Calculated properties

compound  space group  system  functional  mean atomic volume [Å³ per atom]  experimental value
PtPdNi4  F-43m, no. 216  -  PET-OMat-S (machine-learned potential)  12.4  -
Ba2AuP  Fm-3m, no. 225  (111) in-plane biaxial strain of +1.5%  GGA-PBEsol  29.5  -
V5Si  Cmmm, no. 65  -  optPBE-vdW  13.3  -
KHBr2  R-3m  -1.2% uniaxial strain along [1-100]  HSE  37.3  -
Li2CuGaF6  C2/m, no. 12  -  r²SCAN  11.4  -
TaNb2Mo5  I4/mmm, no. 139  -  r2SCAN+SOC  16.4  -
TaP  I41md  -3.6% uniaxial strain along [001]  optB88-vdW  15.7  -
HfTa2  P-62m, no. 189  -  PET-OMat-S (machine-learned potential)  19.8  -
NaRhS2  P-3m1, no. 164  -  GGA-PBEsol  17.5  -
MgPdCuGa  F-43m, no. 216  -  SCAN  14.2  -
MoP  P-6m2  +1% biaxial strain in the (0001) plane  MS2  14.6  unstrained MoP (P-6m2): volume 14.35 Å³/atom (diffraction)
La2AlGaO6  R-3, no. 148  -  r²SCAN  11.3  -
Al3P2As  I-4m2  -0.5% biaxial strain in the (110) plane  GFN1-xTB (tight binding)  21.4  -
Hf5Au  Cmmm, no. 65  -  r2SCAN+SOC  21.0  -
Sc2ZrZnCu2Al3  Amm2  -  r2SCAN+SOC  16.9  -
InAl3N2As2  P3m1, no. 156  -  HSE  17.3  -
Sc2TeSe3  Cm, no. 8  -  GGA-PBEsol  22.0  -
AuSn2In  I4/mmm, no. 139  -  r2SCAN+D3(BJ)-ATM  23.6  -
Zn2Ge2P2SbAs  P1, no. 1  -  HSE  22.7  -
Ca3In6BiSb2  C2/m  -  PET-OMat-S (machine-learned potential)  28.1  -
CaSnSeO6  P312  -  PBEsol+D3(BJ)  12.6  -
LaIn2AuO6  P-1, no. 2  -  HSE  13.8  -
BaLaZn2Sb2  P-3m1, no. 164  -  GGA-PBEsol  27.3  -
tetragonal strontium tungsten oxide  -  -  PET-OMat-S (machine-learned potential)  15.3  -
AgLiCdSiS4  I-4  -  Hartree-Fock  23.6  -
dimanganese nitride (Mn2N)  P6_3/mmc, no. 194  (0001) in-plane biaxial strain of +3.6%  HSE  9.0  -
AlSb  F-43m  +2% biaxial strain in the (111) plane  GGA-PBEsol  30.0  unstrained AlSb (F-43m): volume 28.86 Å³/atom (diffraction)
BeCdO2  I-42d, no. 122  uniaxially strained by -1% along [100]  GGA-PBEsol  10.4  -
FrAu3S2  P-3m1, no. 164  -  r2SCAN+SOC  30.7  -
scheelite zirconium orthogermanate  -  -  PET-OMat-S+D3(BJ) (machine-learned potential)  10.6  volume 10.41 Å³/atom (diffraction)
MoAgPt  I4mm  -  GGA-PBEsol  15.5  -
K3RbCl4F4  Amm2, no. 38  -  r2SCAN+rVV10  22.0  -